DFT (r2SCAN) predicts that a Ga atom (bonded to 4 O; to 5 O without the defect; 2.98 Å from the defect) at an O vacancy holding one H (charge -1; as H on metal; the missing O was bonded to 1 Ga and 2 Zn; nearest metals Ga at 1.8 Å, Zn at 2.0 Å, Zn at 2.7 Å, Ga at 3.0 Å and Ga at 3.3 Å) in amorphous InGaZnO4 (cooled at 3 K/ps) (remark: such values missed their lab check; a learned potential made the glass; metals trap two of the electrons, and in HSE06 such forms are almost never as stable as charge +1; includes a lasting rearrangement of the glass; the sign means little, as η is near 1) has a gallium-71 quadrupolar coupling C_Q of -17.9 MHz and a quadrupole asymmetry parameter η of 0.91.
rev-vdW-DF2 gives the dissociation of Mo(NH$_3$)F* into MoF* and NH$_3$* on Mo/N-terminated β-Mo$_2$N(001) (remark: this method missed its lab check) an E$_a$ from the adsorbed reactant of 0.27 eV.
r²SCAN+rVV10 gives the reaction SiH3CH3(g) → SiH2CH3* + H* (dissociative adsorption) at the two atoms of the upper terrace's last dimer (bare Si and bare Si) on otherwise H-passivated Si(001)-2×1 surface with rebonded SB steps (in-plane supercell area 4.73 nm²) (remark: not checked against measurements) a pre-reaction adsorption energy, negative when bound of -0.33 eV and a reaction energy with the separated reactants as the zero of energy, to the product of -2.29 eV.
RPBE-D3//r²SCAN+rVV10 gives CoCp(CO)2 adsorbed on β-Si3N4(0001) with 6.0 F and 6.0 NH per nm² (molecular adsorption, coverage 0.67 nm⁻²) (remark: not checked against measurements) an electronic adsorption energy ΔE$_{ads}$, exothermic negative of -0.55 eV.
PBE0-D3(BJ) gives the gas-phase reaction Zr(CH3O)(MeCp)2(CH3) → Zr(HCHO)(MeCp)2 + CH4 an imaginary-mode wavenumber at the first-order saddle point, sign dropped of 1178 cm-1, a TS C···H distance (bond cleavage) of 1.585 Å, a TS Zr···C distance (bond cleavage) of 2.506 Å and a C-H bond length in the transition state (forming bond) of 1.394 Å.
DFT (r2SCAN) predicts that magnesia (MgO) in Fm-3m, No. 225 (tensile loading in the [100] direction, uniaxial stress state) has a transverse strain ε_[010] under an applied tensile strain of 1% of -0.2 %, a transverse strain ε_[010] under an applied tensile strain of 2.5% of -0.5 %, a transverse strain ε_[010] under an applied tensile strain of 5% of -1.0 %, a transverse strain ε_[010] under an applied tensile strain of 7.5% of -1.5 % and a transverse strain ε_[010] under an applied tensile strain of 10% of -1.9 %.
r²SCAN+rVV10 predicts that one Ne atom in BPSG oxide with atomic ratios B/Si = 3/14 and P/Si = 2/14 (simulation cell Si$_{28}$B$_6$P$_4$O$_{75}$) (saddle point at one cell's bottleneck, ring of 5 Si + 1 B + 1 P + 7 O, center 2.04 Å from the closest atom of the pristine glass, closest contact d(Ne–O) = 2.45 Å) (remark: the glass is a bond-switching model; the top is approximate, as no saddle converged) has a harmonic wavenumber ν̃ of the highest-frequency guest mode in a rigid glass matrix of 240 cm-1 and a harmonic wavenumber ν̃ of the 2nd highest guest mode in a rigid glass matrix of 140 cm-1.
PBEsol ΔSCF on r²SCAN+rVV10 geometries predicts that a Hf atom (in Cl3Hf; bonded to 3 Cl, and to 2 O of the surface) of the adsorbed product of the step O-H* + HfCl4 → O-HfCl3* + HCl on OH-terminated bixbyite Y$_2$O$_3$(111) with a bridging OH density of 3.1 nm⁻² (surface concentration Γ = 0.52 nm⁻²) (remark: not checked against measurements; the product may have lower forms; less sure for a transition metal in a compound) has an E$_B$(Hf 4f7/2) − E$_B$(Hf 4f7/2 of Hf bonded to 4 Cl in gas-phase HfCl$_4$) of -3.88 eV.
rev-vdW-DF2//r²SCAN+rVV10 gives HfCl4 adsorbed on a full inhibitor layer of CF3COOH (bound by CF3COOH → C2O2F3* + ½ H2; 6.1 per nm²), less one molecule per cell, on bare Cu(111) (1.48 nm² cell) (remark: not checked against measurements; it binds more strongly between the inhibitors) an energy of molecular adsorption, with negative values meaning bound of -0.48 eV.
r²SCAN+rVV10 predicts that tetrakis(dimethylamido)hafnium adsorbed on a full inhibitor layer of 3-hexyne (bound by hexyne + H* → C6H11*; 2.7 per nm²) on amorphous TiO2 with 4.1 OH per nm² (1.46 nm² cell) (remark: not checked against measurements; one patch of a glass that a learned potential made) has an energy of molecular adsorption, with negative values meaning bound of -0.68 eV.
HSE06 on r²SCAN+rVV10 geometries gives the 8-formula-unit SrTiO$_3$ perovskite supercell with 2 Y substituted for Sr and 2 Al for Ti (single SQS, zero stress, space group P1) (remark: not checked against measurements) a calculated VBM–CBM gap of 3.70 eV.
harmonic transition-state theory on RPBE//rev-vdW-DF2 predicts that the reaction RuCl2(CO)3* + AlH2* → RuCl(CO)3* + AlH2Cl* on Ru(0001) (remark: the barrier may be too low, as DFT didn't follow the whole path) has a common logarithm of the rate constant of the forward reaction in s⁻¹ per site, at 200 °C and unit coverages of 10.4, a common logarithm of the rate constant of the forward reaction in s⁻¹ per site, at 300 °C and unit coverages of 10.8, a common logarithm of the rate constant of the forward reaction in s⁻¹ per site, at 400 °C and unit coverages of 11.0 and a log10 of the reverse rate coefficient in s⁻¹ per surface site at 300 °C, for unit coverages of the reacting species of 0.8.
ωB97M-V/C-PCM//B3LYP-D4 predicts that the aqueous cleavage of the Hf-N bond of Hf(OH)3-NHHf(OH)3 (a cluster model of the oxidised surface of a nitride of Hf) by water (3 further explicit waters, in pure water, hydrolysis) (remark: this method missed its lab check; the change with temperature is unreliable; the metal has fewer neighbors than in many solids, so may react far more easily than its film; the metal may hold too few waters; ωB97M-V's barriers on metals are below measured ones; forms with a further bridge, which can be much lower, were left out) has a log10 of the Eyring rate constant per bond (s⁻¹) in pure water at 80 °C of 6.1 and a log10 of the Eyring rate constant per bond (s⁻¹) in pure water at 160 °C of 7.5.
DFT (r2SCAN) gives SrPd2Sb2 in P4/nmm (r2SCAN structure) a ρ₀λ product along a (constant mean free path approximation) of 14.5 ×10⁻¹⁶ Ω m², a ρλ along the c axis at constant λ of 45.3 ×10⁻¹⁶ Ω m² and a constant-mean-free-path ρλ (harmonic mean over the three principal axes) of 18.8 ×10⁻¹⁶ Ω m².
DFT (r2SCAN) gives Sc$_3$RuC$_4$ in Immm, No. 71 (lattice constants ordered as a < b < c) (remark: the lattice has imaginary phonons at 295 K in one or more functionals) a unit-cell parameter a of 3.314 Å, a b of 4.492 Å and a unit-cell edge length c of 12.365 Å. Measurements on it find a = 3.311, b = 4.489, c = 12.385 Å (293 K, diffraction, on the paper's own axes).
r²SCAN-D4//ωB97X-D3(BJ) gives gaseous MoCpCl(CO)3 (name: tricarbonylchloro(cyclopentadienyl)molybdenum) (remark: not checked against measurements) a vertical ionization energy of 7.92 eV, an IE_ad of 7.56 eV, a vertical EA of 0.89 eV, an adiabatic electron affinity E$_{ea}$ of 1.83 eV and a vertical photodetachment energy of the anion of 2.33 eV.
optB88-vdW on rev-vdW-DF2 geometries gives an ordered monolayer of the phosphonic acid C10H6F17O3P (R-PO(OH)2 → RPO3* + H2, R = 1H,1H,2H,2H-perfluorodecyl) on bare (110)-oriented molybdenum surface (2.86 × 10¹⁴ molecules/cm², 1 per cell) (remark: not checked against measurements; noisy by about 0.05 eV) a bare-substrate work function of 4.84 eV.
PBE0-D3(BJ)//ωB97X-D3(BJ) predicts that the gas-phase dissociative electron attachment e⁻ + SiMe3(tBu) → SiMe3 + tBu⁻ (remark: not checked against measurements) has a thermochemical reaction threshold ΔE(0 K) of 3.52 eV.
PBE0-D3(BJ)/SMD//B3LYP-D4 predicts that the aqueous cleavage of the Si-N bond of Si(OSiH3)2(OH)-NHSiH3 (a cluster model of silicon oxynitride) by water (3 further explicit waters, in pure water, associative path) (remark: this method missed its lab check; the change with temperature is unreliable; ωB97M-V's Si-N barriers are far below those from measured etch rates) has a log10 of the Eyring rate constant per bond (s⁻¹) in pure water at 80 °C of -0.1 and a log10 of the Eyring rate constant per bond (s⁻¹) in pure water at 160 °C of 0.3.
r²SCAN-D4/SMD//B3LYP-D4 with no outer waters and a literature proton hydration energy predicts that the aqueous deprotonation reaction [Ni(H$_3$SiO$_4$)(H$_2$O)$_5$]⁺ → [Ni(H$_3$SiO$_4$)(OH)(H$_2$O)$_4$] + H⁺ (ligand, in any protonation state: silicate) (remark: the same calculation in ωB97M-V/SMD missed its lab check; the method's mean absolute error on like measurements is 4.0 log units) has an ionisation constant pKa at 25 °C of 9.7.
ωB97M-V//ωB97X-D3(BJ) predicts that the gas-phase dissociative electron attachment e⁻ + SnCl4(NHMe2) → SnCl4⁻ + HNMe2 (remark: not checked against measurements) has a thermochemical reaction threshold ΔE(0 K) of -1.59 eV.
RPBE gives gold (Au) in Fm-3m, No. 225 (tensile loading in the [111] direction, uniaxial stress state) (remark: the same calculation in r2SCAN missed its lab check; in r2SCAN an instability sets in before the peak) an ideal tensile strength (first maximum of the true stress) of 5.83 GPa.
binary-encounter-Bethe (BEB) theory on Hartree-Fock orbitals with an ωB97M-V threshold predicts that gaseous Pt(O2CH) (name: (formato)platinum) (remark: not checked against measurements; its ionization threshold is unsure; Hartree-Fock's electronic state may differ from DFT's) has a σ$_{max}$ (total electron-impact ionization) of 10.8 Å² and an electron impact energy at maximum σ$_{ion}$ of 86 eV.
TASK on r²SCAN geometries predicts that Ge:Ga (Fd-3m, 3.12 at.% substitutional, N_Ga = 1.4×10²¹ cm⁻³) (periodic arrangement of neutral dopant atoms, undoped bulk r2SCAN cell dimensions, without spin-orbit coupling, E$_{CBM}$ evaluated at L) (remark: the same calculation in HSE06 missed its lab check) has a Burstein–Moss shift of the undoped host at the same hole concentration in the rigid-band approximation of 0.974 eV, an optical effective mass of the undoped host at the same hole concentration in the rigid-band approximation of 0.297 m0 and an unscreened plasmon energy of the undoped host at matched hole density in the rigid-band approximation (RBA) of 2.52 eV.